DFT results

With OFR2, we obtain for Al2SnGeSe3S (Cm, #8) a theoretical band gap Eg of 0.00 eV. Calculations on Sc2CdO4 (R3m) with HSE06 hybrid DFT yield a theoretical band gap Eg of 3.73 eV. Measurements on Ga0.8In0.2As (alloy, F-43m) find a band gap of 1.13 eV (film, 300 K, direct; epitaxial single crystal on (100) GaAs, n = 1e17-1e18 cm-3, electroreflectance). Calculations on InGa4As5 (I-4m2) with HSE06 hybrid DFT yield a theoretical band gap Eg of 1.08 eV. As measured, CuAlSe2 (I-42d) has a band gap of 2.7 eV (chalcopyrite, 298 K). With ωB97X, we obtain for chalcopyrite copper aluminum selenide a theoretical band gap Eg of 6.79 eV. Calculations on CsRbGaInO4 (P2/m) with DD-RSH-CAM yield a theoretical band gap Eg of 4.94 eV. Measurements on Cu2GeS3 (Cc) find a band gap of 1.59 eV (exciton photoluminescence). Calculations on monoclinic copper germanium sulphide with HSE06 hybrid DFT yield a theoretical band gap Eg of 1.35 eV. Calculations on Zr2PdBi3 (P-4m2, #115) (constrained to the Zr2PdSb3 lattice) with r2SCAN meta-GGA yield a theoretical band gap Eg of 0.00 eV. With r2SCAN meta-GGA, we obtain for Pd8Si3Ge (I4mm, #107) a theoretical band gap Eg of 0.00 eV. Calculations on Mg2Al5In (C222, #21) with HSE06 hybrid DFT yield a theoretical band gap Eg of 0.00 eV. Calculations on Ba2CdIn (Fm-3m) (on the lattice of Ba2ZnIn) with HSE06 hybrid DFT yield a theoretical band gap Eg of 0.00 eV. Calculations on BeCdZn2S4 (R3m, #160) (under biaxial strain of +3% in the (0001) plane) with optB88-vdW yield a theoretical band gap Eg of 1.75 eV. Calculations on TaNbRu4Pt2 (I4/mmm, #139) with r²SCAN+rVV10 yield a theoretical band gap Eg of 0.00 eV.